Simulation summary

r²SCAN predicts that InS (space group Pnnm) has a computed smallest direct gap of 2.129 eV. In experiments on it, the smallest direct gap is 2.58 eV (orthorhombic, single crystal, 10 K, optical absorption).

HISS gives α-tellurium dioxide (space group No. 92) a computed smallest direct gap of 4.819 eV. Experimentally, TeO2 (P41212) has a smallest direct gap of 3.79 eV (alpha-TeO2 (paratellurite), powder, diffuse reflectance spectroscopy).

HISS gives cubic cadmium tin fluoride CdSnF6 (space group No. 225) (at 16 GPa) a computed smallest direct gap of 7.237 eV.

B1WC predicts that cubic Ra2LaAsO6 (space group No. 225) has a computed smallest direct gap of 5.258 eV.

r²SCAN gives rhombohedral CsAcSeTe (space group No. 160) (-2.4% uniaxial strain along [0001]) a computed smallest direct gap of 2.666 eV.

GGA-PBEsol predicts that rhombohedral sodium indium selenide NaInSe2 (space group No. 166) has a computed smallest direct gap of 1.217 eV.

r2SCAN+rVV10 predicts that Ag2Cu2TiTe4 (space group I-42m) (-0.75% biaxial strain in the (001) plane) has a computed smallest direct gap of 1.224 eV.

LC-ωPBE gives monoclinic bismuth niobate (space group No. 15) (+2% biaxial strain in the (001) plane) a computed smallest direct gap of 9.116 eV, an energy relative to the unstrained cell of 4.983 meV/atom and a mean in-plane stress, positive in tension of 2.366 GPa. Experimentally, BiNbO4 (P-1) has an optical gap of 3.36 eV (at an unstated temperature, by diffuse reflectance, on a polycrystal).

RS-DDH gives Sr2Ta2O7 (space group Cmcm) a computed smallest direct gap of 5.170 eV. Experimentally, Sr2Ta2O7 (Cmcm) has a band gap of 4.6 eV.

HSE06 gives orthorhombic selenium dioxide (space group No. 46) a computed smallest direct gap of 4.373 eV.

DD-RSH-CAM gives rhombohedral MgPb3Se3Te (space group No. 160) a computed smallest direct gap of 2.147 eV.

optB86b-vdW gives rhombohedral magnesium bismuth telluride MgBi2Te4 (space group No. 166) (+1.2% shear strain between [0001] and [1-100]) a computed smallest direct gap of 0.545 eV.